Computed values

Task: estimate the GGA-PBEsol result for Ag1 S2 Y1 (#5).
Answer: calculated smallest direct gap 2.045 eV

Q: What does r2SCANh give for Zn2SeTe (I-42d)?
A: The calculated smallest direct gap is 2.309 eV.
As measured, ZnSe0.5Te0.5 (alloy, F-43m) has a band gap of 2.12 eV.

Task: estimate the HSEsol result for stannite Cu2HgSnTe4 (sheared by +0.75% between the [110] and [001] axes).
Answer: calculated smallest direct gap 0.281 eV

Q: What does HSE give for Ge1 Li2 S4 Zn1 (#121) (same cell size and shape as Li2ZnGeSe4)?
A: The calculated smallest direct gap is 2.869 eV.
Measurements on unstrained Ge1 Li2 S4 Zn1 (β, monoclinic, Pc) find a band gap of 3.49 eV.

Q: What does HSE give for ordered In0.5Al0.5N (#166) (at 2.5 gigapascals)?
A: The calculated smallest direct gap is 3.661 eV.
In the lab, In0.5Al0.5N (alloy, wurtzite, P63mc) shows an optical gap of 2.56 eV (film, sputtered on sapphire, degenerate n-type 10^20-10^21 cm-3, Burstein-Moss shifted).

Q: What does LDA give for chalcopyrite AgGaSe2?
A: The calculated smallest direct gap is 0.154 eV.
In experiments on it, the band gap is 1.8 eV (chalcopyrite, 298 K, direct).

Q: What does DD-RSH-CAM give for Al1 As1 Ga3 P3 (#25)?
A: The calculated smallest direct gap is 2.273 eV.

Task: estimate the HSE result for wurtzite GaP (under uniaxial strain of +0.8% in the [11-20] direction).
Answer: calculated smallest direct gap 2.119 eV
As measured, GaP (P63mc) has a band gap of 2.19 eV (nanostructure, film, 10 K, photoluminescence excitation).

Q: What does HSE give for In3AlN3As (Cm)?
A: The calculated smallest direct gap is 0.725 eV.

Task: estimate the LDA result for Br5 Ca2 Cl1 In1 Tl1 (#1).
Answer: calculated smallest direct gap 3.364 eV

Task: estimate the B3LYP result for ordered Ga0.5Al0.5N (#160).
Answer: calculated smallest direct gap 4.484 eV

Task: estimate the LDA result for Cl2 Li1 Tl1 (#63) (+1.5% (010) biaxial strain).
Answer: calculated smallest direct gap 3.565 eV

Q: What does r2SCANh give for Au1 F1 O2 Sr2 (#166)?
A: The calculated smallest direct gap is 3.723 eV.

Task: estimate the HSE result for cubic MgSiO3 perovskite.
Answer: calculated smallest direct gap 5.855 eV
As measured, MgSiO3 (enstatite, Pbca) has a band gap of 8.8 eV (300 K, normal-incidence specular reflectance).

Task: estimate the HSE result for tetragonal YPO4.
Answer: calculated smallest direct gap 8.034 eV
In experiments on YPO4 (I41/amd), the optical gap is 8.55 eV (powder, 7 K, exciton peak in VUV luminescence excitation spectrum).

Task: estimate the HSE result for Ag2 Rb2 Se1 Te1 (#187) (same cell size and shape as K2Ag2SeTe).
Answer: calculated smallest direct gap 0.973 eV

Q: What does r2SCAN0 give for Bi2 Ca1 O6 Zr1 (#146) (at 1.5 gigapascals)?
A: The calculated smallest direct gap is 5.414 eV.

Task: estimate the mBJ result for CdZn3O4 (Amm2).
Answer: calculated smallest direct gap 2.097 eV
In experiments on CdZn3O4 (alloy, P63mc), the band gap is 2.46 eV (film, near-band-edge luminescence).

Q: What does HSE give for AgAlSe2 (P42/m)?
A: The calculated smallest direct gap is 3.675 eV.
Experiment gives AgAlSe2 (chalcopyrite, I-42d) a band gap of 2.55 eV.

Q: What does HSE give for Mg1 O5 Ti1 Zr1 (#36) (at 2 gigapascals)?
A: The calculated smallest direct gap is 5.130 eV.

Q: What does HSE give for CdO (Fm-3m) (-2.4% uniaxial strain along [001])?
A: The calculated smallest direct gap is 2.279 eV, the energy relative to the unstrained cell is 3.321 meV/atom and the uniaxial stress, positive in tension is -3.496 GPa.
Experiment gives unstrained CdO (Fm-3m) a smallest direct gap of 2.2 eV.

Q: What does HSE give for ordered Hg0.6Zn0.4Te (#119)?
A: The calculated smallest direct gap is 0.657 eV and the hole mass (harmonic mean over directions) is 0.116 m_e.

Task: estimate the r²SCAN result for chalcopyrite MgSiAs2.
Answer: calculated smallest direct gap 1.522 eV
Experimentally, it has an optical gap of 1.83 eV (at an unstated temperature).

Task: estimate the HSE result for Al3 In1 P1 Sb3 (#160) (-3% [11-20] uniaxial strain, lateral dimensions fixed).
Answer: calculated smallest direct gap 0.980 eV, energy relative to the unstrained cell 9.066 meV/atom and uniaxial stress, positive in tension -3.489 GPa